Computed values

ZnO, (10-10) film, about 8 Å thick | GGA-PBEsol | lattice parameter a 3.232 Å | cell length b 5.217 Å | average nearest-neighbor distance 1.903 Å | vertical distance between the top and bottom atoms 6.604 Å
Hf4C3N (space group Pm-3m), B substituting for C, 1 in 12 | GGA-PBE | lattice parameter a 4.629 Å | mean distance between the dopant and its 6 nearest neighbours 2.339 Å | ΔV/V (per-atom volumes) 0.656 %
NbW2MoSe8 (space group Pmm2) | PBE+D3(BJ) | lattice parameter a 3.316 Å | cell length b 12.62 Å | c lattice constant 5.748 Å
Ti6Hf2CN7 (space group #139) | GGA-PBEsol | lattice parameter a 6.088 Å | c lattice constant 8.639 Å
ordered Ge0.2Si0.8 (space group #8) | GGA-PBE | lattice parameter a 12.96 Å | cell length b 3.911 Å | c lattice constant 9.573 Å
NbTiGe2Si2 (space group #5), substitutional W on the Nb site, 25% W substitution | GGA-PBEsol | lattice parameter a 4.848 Å | cell length b 8.410 Å | c lattice constant 4.961 Å | mean distance between the dopant and its 10 nearest neighbours 2.709 Å | ΔV/V (per-atom volumes) -0.876 %
SnPt2S6, As substituting for S (next to 1 Pt and 2 Sn) in a sheet, 1 in 18 | r²SCAN | lattice parameter a 3.564 Å | cell length b 18.68 Å | vertical distance between the top and bottom atoms 3.112 Å | mean distance between the dopant and its 3 nearest neighbours 2.658 Å | per-atom area change ΔA/A0 0.253 %
Ti3LiSe6 (space group #164) | PBE+D3(BJ) | lattice parameter a 3.514 Å | c lattice constant 18.11 Å
Os2ThSi2 (space group #139) | r²SCAN | lattice parameter a 4.225 Å | c lattice constant 9.757 Å | mass density 12.75 g/cm³ | average nearest-neighbor distance 2.569 Å | shortest nearest-neighbor distance 2.405 Å; vs experimental value: a = 4.19 Å
dibismuth tritelluride (Bi2Te3) (space group #166) | PBE+D3(BJ) | lattice parameter a 4.385 Å | c lattice constant 30.13 Å | mass density 7.952 g/cm³ | average nearest-neighbor distance 3.103 Å | mean interlayer spacing ⟨d⟩ 10.04 Å; vs experimental value: a = 4.35, c = 30.3 Å (Sb2Te3 type), density = 7.73 g/cm³ (tetradymite)
IrNbTa2 (space group #225) | r²SCAN | lattice parameter a 6.442 Å
Cd2HgS2Se (space group Cm) | r²SCAN | lattice parameter a 14.02 Å | cell length b 4.232 Å | c lattice constant 5.968 Å | mass density 5.892 g/cm³ | average nearest-neighbor distance 2.565 Å | conventional-cell β 115.2 deg
Al2NP (space group #156), substitutional C on the N site, 1-in-9 replacement | LDA | lattice parameter a 3.409 Å | c lattice constant 5.827 Å | mean distance between the dopant and its 4 nearest neighbours 1.992 Å | ΔV/V (per-atom volumes) -0.140 %
L12 FePt3, substitutional Ru on the Fe site, 25% Ru substitution | GGA-PBEsol (remark: not the ground state; doubtful) | lattice parameter a 3.861 Å | mean distance between the dopant and its 12 nearest neighbours 2.738 Å | ΔV/V (per-atom volumes) 0.584 %
Mo3W2Si3 (space group #15), substitutional Ge on the Si site (next to 4 Mo, 2 Si and 4 W), 1-in-12 replacement | r²SCAN | lattice parameter a 10.83 Å | cell length b 9.664 Å | c lattice constant 4.907 Å | mean distance between the dopant and its 10 nearest neighbours 2.593 Å | ΔV/V (per-atom volumes) 0.547 %
InGa4AlAs6 (space group P3m1) | GGA-PBEsol | lattice parameter a 4.052 Å | c lattice constant 20.08 Å